First-principles data

[PBE+U] Ti2Mn6AgO13 [R-3]: mean atomic volume = 11.7 A^3/atom
[GGA-PBE] YAlN2 [Cm], on the lattice of InAlN2: static relative permittivity = 17.3
[PET-OMat-S (machine-learned potential)] niobium carbide (Nb₅C₆) [P6₃/mcm] (remark: without LO-TO splitting): maximum zone-center phonon frequency (no LO-TO splitting) = 679 cm-1
[WC] Cd3ZnSe4 [P3m1]: electron effective mass = 0.07 m₀
[SevenNet-0 (machine-learned potential)] strontium bismuth niobium oxide (Sr₂BiNbO₆) [Pmm2]: formation enthalpy = -2.38 eV/atom
[PET-OMAD-S (machine-learned potential)] Sn₂CSi₅ [Cmm2], -3% strain applied along the [100] axis: energy difference ΔE with respect to the unstrained lattice = 6.525 meV per atom, uniaxial stress σ (positive in tension) = -3.147 GPa
[GGA-PBE] CdSiBi2 [P-4m2]: mean atomic volume = 29.0 A^3/atom
[r2SCAN+rVV10] manganese iron telluride (MnFeTe₂) [P-3m1], biaxially strained by +1% in the (0001) plane, cell otherwise fixed: density of states within about 0.2 eV of the Fermi energy = 0.333 states/eV per atom, spin polarization ratio near the Fermi energy = 68.04 %, maximum atom-resolved spin moment = 3.910 Bohr magnetons
[GGA-PBEsol] Pb₂SiN₄ [Imma]: mean atomic volume = 12.9 A^3/atom
[PET-OMAD-S+D3(BJ) (machine-learned potential)] Al₄As₃Sb [R3m]: Hill-averaged shear modulus GH = 32.53 GPa, E_Hill = 83.84 GPa, elastic constant C11 = 113.5 GPa, elastic constant C12 = 44.27 GPa, elastic constant C13 = 37.86 GPa, elastic constant C33 = 128.9 GPa
[GGA-PBEsol] tantalum diselenide, 2D sheet, biaxial strain ε∥ = +2%: mean nearest-neighbour distance = 2.603 Å, thickness between the outermost atoms = 3.297 Å, minimum first-shell distance around Se = 2.603 Å, longest center-to-vertex distance in the Se coordination polyhedron = 2.603 Å
[r²SCAN] titanium tungsten oxide (TiWO₅) [Pmm2], +1.6% strain applied along the [010] axis: a = 3.800 Å, lattice parameter b = 12.87 Å, cell length c = 3.800 Å, density = 5.571 g/cm3, mean nearest-neighbour distance = 1.821 Å, minimum first-shell distance around Ti = 1.746 Å
[GGA-PBEsol] molybdenum zirconium selenide (Mo₂ZrSe₆), 2D sheet, keeping the Hf₂ZrSe₆ lattice: workfunction = 5.58 eV
[PET-OMat-S (machine-learned potential)] gold carbide (Au₄C₃) [R-3m] (remark: doubtful: it relaxed to a cell whose proportions differ from the given one's by over 8%): lowest optical-branch frequency at the BZ center (negative for an imaginary mode) = -63.63 cm-1
[r²SCAN] Nb₄AsP₃ [C2], +3% strain applied along the [010] axis (remark: doubtful): density of states within about 0.2 eV of the Fermi energy = 0.116 states/eV per atom
[HSE06@PBE] calcium chloride, 2D sheet, uniaxial strain εyy = +3%, y in-plane and ⊥ shortest lattice vector: E_vac − E_CBM = 1.58 eV
[GGA-PBEsol] cubic aluminum antimonide, biaxially strained by +3% in the (111) plane, cell otherwise fixed (remark: doubtful): mean electronic dielectric constant ε∞ = 12.95, directionally averaged long-wavelength refractive index = 3.599; vs observed: unstrained AlSb (F-43m): refractive index 3.2 (optical region); unstrained AlSb (cubic, F-43m): electronic permittivity 10.2
[GGA-PBE] chromium vanadium selenide (CrVSe₄) [Imma]: total magnetic moment per atom = 0.54 μ_B/atom
[GGA-PBEsol] cubic GeTe [Fm-3m]: mean atomic volume = 25.7 A^3/atom; vs observed: volume 26.81 Å³/atom (diffraction)
[GGA-PBEsol] As2FeAlSe6 [R3m]: density of states within about 0.2 eV of the Fermi energy = 0.510 states/eV per atom
[DFT-LDA] CaPd5 [P6/mmm], on the lattice of SrPd5: lowest optical-branch frequency at the BZ center (negative for an imaginary mode) = 58.53 cm-1
[GGA-PBE] cubic lead hafnate [Pm-3m]: formation enthalpy = -2.56 eV/atom
[HSE06@PBE] magnesium aluminum hafnium oxide (MgAl₂HfO₆) [P4/mmm], at 6 GPa: calculated energy band gap = 3.83 eV
[GGA-PBE] Zn₅SSe₂Te₂ [R3m], +1.2% strain applied along the [11-20] axis: energy difference ΔE with respect to the unstrained lattice = 0.671 meV per atom, uniaxial stress σ (positive in tension) = 0.784 GPa